tetragonal La2MgC4 (P4/mbm) / r2SCAN meta-GGA / volume per atom 15.5 Å³ per atom
rhombohedral CaGeTe2 (R-3m) / r2SCAN+rVV10 / bulk elastic modulus 47 GPa
GaSiAsSe (P63mc) / r2SCAN+rVV10 / density 4.40 g/cm³ / energy relative to competing phases 33 meV atom⁻¹ / cohesive energy (E_coh) 3.78 eV atom⁻¹
monoclinic BaPtP2O7 (C2/c) / r2SCAN+rVV10 / density 5.40 g/cm³ / energy relative to competing phases 59 meV atom⁻¹ / cohesive energy (E_coh) 5.53 eV atom⁻¹
chalcopyrite CuGaTe2, temperature: 300 / Boltzmann equation in r2SCAN / r2SCAN BTE lattice thermal conductivity at room temperature, averaged over x, y and z 11.84 W m⁻¹ K⁻¹ / lowest directional κL at room temperature (r2SCAN, phonon BTE) 11.84 W m⁻¹ K⁻¹ / ratio of maximum to minimum directional lattice thermal conductivity at room temperature from the Boltzmann transport equation with the r2SCAN functional 1.00 / mean relative phonon linewidth at room temperature (BTE, r2SCAN) 1.01 % / wave-like tunneling fraction of the lattice thermal conductivity at room temperature from the Boltzmann transport equation with r2SCAN 1.31 % [experiment: thermal conductivity = 5.5 W/(m K) (polycrystal, 97% dense, 300 K, absolute steady-state method)]
hexagonal TiTa3B8 (P6/mmm) / r2SCAN meta-GGA / heat of formation -0.81 eV atom⁻¹
Sr3Mg2CdZn3Sb6 (Cm) / r2SCAN meta-GGA / volume per atom 28.8 Å³ per atom
tetragonal TaMo2 (I4/mmm) / r2SCAN meta-GGA / density 12.65 g/cm³ / energy relative to competing phases -9 meV atom⁻¹ / cohesive energy (E_coh) 6.56 eV atom⁻¹ / density of states at the Fermi level 0.37 per eV per atom
orthorhombic YTiRuO6 (Pna21) / r2SCAN meta-GGA / modulus of elasticity in shear 98 GPa / E-modulus 250 GPa
monoclinic Hg3AlSn2F9 (C2/m), (10-1) facet / r2SCAN meta-GGA / VBM depth below vacuum 6.17 eV
BiGaSe2 (R-3m), (01-15) surface / r2SCAN+rVV10 / electron work function 4.92 eV
monoclinic Zr9S2 (P21/c), (010) facet / r2SCAN meta-GGA / electron work function 3.38 eV